DFT results

Co3Mn (Cmmm) by r²SCAN => enthalpy of formation -0.12 eV per atom
Th3As2Se (Immm) by r2SCAN+rVV10 => enthalpy of formation -1.67 eV per atom
MgLiNa2B6C6 (P312) by GGA-PBEsol => enthalpy of formation -0.10 eV per atom
AlInF6 (R-3) by r²SCAN => enthalpy of formation -3.34 eV per atom
TeSe (P1) by r2SCAN+rVV10 => enthalpy of formation -0.01 eV per atom
BiCa4Sb3 (Pm-3m) by r²SCAN => enthalpy of formation -0.76 eV per atom
InZrHf2B4 (P3m1) by r²SCAN => enthalpy of formation -0.90 eV per atom
CuBiO2 (Pbca) by r2SCAN+U => enthalpy of formation -0.99 eV per atom
ThCr2Si2-type Ni2SmAs2 by r2SCAN+rVV10 => enthalpy of formation -0.89 eV per atom
HfNi2Te2 (Pnma) by r²SCAN => enthalpy of formation -0.59 eV per atom
TiMgCu2S4 (P-42m) by r²SCAN => enthalpy of formation -1.06 eV per atom
Ba6LaYB6O18 (R-3) by r²SCAN => enthalpy of formation -3.15 eV per atom
β-zinc metaphosphate by HSE => enthalpy of formation -2.15 eV per atom; vs experimental value: ZnP2O6 (phase not stated): formation enthalpy -497.9 kcal/mol, or -2.399 eV/atom (single crystal, 298.15 K)
pyrochlore Ir2Ca2O7 by r²SCAN => enthalpy of formation -1.79 eV per atom
CaC (calcium monocarbide) (Cmcm) by r²SCAN => enthalpy of formation -0.19 eV per atom
VTi4C4N (I4/m) by r²SCAN => enthalpy of formation -1.07 eV per atom
ZnAlF5 (C2/c) by r²SCAN => enthalpy of formation -3.28 eV per atom
CoTe3 (Pnnm) by r2SCAN+rVV10 => enthalpy of formation -0.12 eV per atom
Hf3B4Se (P-6m2) by r²SCAN => enthalpy of formation -1.07 eV per atom
corundum-type V2O3 (R-3c) by r²SCAN => enthalpy of formation -2.65 eV per atom; vs experimental value: formation enthalpy -2.5264 eV/atom (hexagonal, 298 K)
Os3Gd2Ba6O18 (C2/m) by r²SCAN => enthalpy of formation -2.54 eV per atom
SnLi5Ge (R3m) by GGA-PBEsol => enthalpy of formation -0.39 eV per atom
Ag4MgBa (Cmmm) by r²SCAN => enthalpy of formation -0.19 eV per atom
cubic antiperovskite K3OI by r²SCAN => enthalpy of formation -1.42 eV per atom
SnIn5O8 (F-43m) by r2SCAN+rVV10 => enthalpy of formation -1.65 eV per atom
VO (vanadium monoxide) (P6_3/mmc) by HSEsol => enthalpy of formation -2.48 eV per atom; vs experimental value: VO (Fm-3m): formation enthalpy -431.7 kJ/mol (298 K, Kubaschewski thermochemical tables)
NbTi3N4 (Pm-3m) by r²SCAN => enthalpy of formation -1.74 eV per atom
Bi2Ti2O7 (bismuth pyrotitanate) (Fd-3m) by HSE => enthalpy of formation -2.22 eV per atom
RaIn4Se7 (C2/c) by r²SCAN => enthalpy of formation -0.95 eV per atom
ZnMg2F6 (Pnnm) by r²SCAN => enthalpy of formation -3.42 eV per atom
15R-zinc sulphide (R3m) by HSE => enthalpy of formation -0.97 eV per atom; vs experimental value: ZnS (zinc blende, F-43m): formation enthalpy -203 kJ/mol, or -1.05 eV/atom (298 K)
Y3InN3 (P4/mmm) by r²SCAN => enthalpy of formation -1.54 eV per atom